Calculated properties

We ran HISS on a (101) slab of Nb2Rh (space group No. 140) (thickness t = 6.0 Å) and found that its density of states within about 0.2 eV of the Fermi level is 0.694 states/eV per atom.

We ran r2SCAN+D3(BJ)-ATM on a (100) slab of ZnInNO (space group No. 29) (thickness t = 5.9 Å) and found that its electron affinity is 4.3 eV.

We ran BEEF-vdW on a (100) slab of Zr2ZnIn (space group No. 139) (thickness t = 4.3 Å) and found that its work function is 3.8 eV.

When a (001) slab of BaMg2Au (thickness: approx. 13 Å, indexing: ordered cell, substitution: Cd for outermost Mg) is calculated with rev-vdW-DF2, the density of states within about 0.2 eV of the Fermi level is 0.640 states/eV per atom.

We ran hybrid DFT (HSE06) on Cd3ZnS2Se2 (space group No. 38) and found that its computed smallest direct gap is 1.214 eV.

We ran DFT (r2SCAN) on Hf3ZrO2 (space group C2/m) and found that its mean distance from Zr to its 3 nearest neighbours is 2.292 Å and its mean distance from Hf to its 3 nearest neighbours is 2.270 Å.

When a neutral Sb vacancy in Ga4PAsSb2 (space group Pmm2) (32-atom cell, from the pure elements) is calculated with PET-OMat-S (machine-learned potential), the formation energy is 2.0 eV.

When oxygen-site sulfur (site 4 of 5) in KNb3O8 (space group No. 63) (3.12% S doping) is calculated with DSH, the computed widest gap near the Fermi level is 4.300 eV and the computed gap between filled and empty levels is 4.300 eV. Experiment gives KNb3O8 (Cmcm) an optical gap of 3.7 eV (at an unstated temperature, on a powder).

We ran r2SCAN+D3(BJ)-ATM on a (110) slab of pyrite-type RhO2 (thickness t = 10.2 Å) and found that its density of states within about 0.2 eV of the Fermi level is 0.722 states/eV per atom.

When Sc2AgAuSn2S8 (space group No. 44) is calculated with hybrid DFT (HSE06), the volume is 22 Å³/atom.

We ran MACE-MPA-0 (machine-learned potential) on Sr2Pd3 (space group No. 64) and found that its shear modulus (Hill average) is 23.35 GPa, its Young's modulus (Hill average) is 61.30 GPa, its Poisson's ratio (Hill average) is 0.313, its longitudinal speed of sound in a polycrystal is 3.558 km/s, its transverse speed of sound in a polycrystal is 1.858 km/s and its elastic Debye temperature is 213.7 K.

We ran SCAN+rVV10 on Sc3Hf3MnTe2 (space group P-62m) (remark: doubtful: it includes the strain energy of another functional's geometry) and found that its formation energy is -0.6 eV/atom.

When a (0001) slab of NbCo3 (≈14 Å thick, Co → Ir substitution at the outermost Co sites) is calculated with DFT-PBEsol, the work function is 5.4 eV.

We ran hybrid DFT (HSE06) on lutetium-site rhenium in M-type LuTaO4 (12.5% Re doping) and found that its lattice constant a is 6.894 Å, its lattice constant b is 10.89 Å, its lattice constant c is 4.988 Å, its mean distance from the doped site to its 8 nearest neighbours is 2.347 Å and its change in volume per atom is -0.478 %.

When Mn4AlC2As (space group No. 187) is calculated with DFT-PBEsol, the lowest optical phonon at the zone centre (negative if imaginary) is 92.69 cm⁻¹.

We ran SCAN+rVV10 on a neutral Zn vacancy in SrMg5Zn2 (space group Immm) (24-atom cell) and found that its density of states within about 0.4 eV of the Fermi level is 0.469 states/eV per atom.

We ran DFT-PBEsol on zinc-site phosphorus in perovskite ZnGeO3 (space group No. 62) (site fraction 1/8) and found that its substitution energy is 2.6 eV.

We ran DFT (r2SCAN) on a (010) slab of Cd3ZnTe4 (space group No. 26) (thickness t = 15.6 Å) and found that its electron affinity is 3.8 eV.

We ran r2SCAN+SOC on F substituting for C (next to 6 Zr) in HfZr3Al2C2 (space group P3m1) (1 in 8) and found that its substitution energy is -1.4 eV.

We ran PET-MAD-S 1.6+D3(BJ) (machine-learned potential) on gold-site cadmium in AuCuIn2Te4 (space group No. 82) (site fraction 1/5) and found that its substitution energy is -0.8 eV.

We ran r2SCAN+D3(BJ) on ZrTe2 (space group R-3m) and found that its density of states within about 0.2 eV of the Fermi level is 0.217 states/eV per atom and its mean Fermi velocity is 4.282 10⁵ m/s.

When CrNi4 (space group No. 87) is calculated with rMGGAC, the computed band gap is 0.0 eV.

When gold-site yttrium in blue gold (AuIn2) (site fraction 1/8) is calculated with WC (remark: doubtful), the density of states within about 0.4 eV of the Fermi level is 0.367 states/eV per atom.

We ran DFT-PBEsol on Ta3VPt8Ni4 (space group No. 23) and found that its density of states within about 0.4 eV of the Fermi level is 0.617 states/eV per atom, its spin polarisation near the Fermi level is 3.64 %, its largest spin moment on one atom is 0.253 μB and its energy of mixing from TaPt2Ni and VPt2Ni in the I-4m2 structure is 4.898 meV/atom.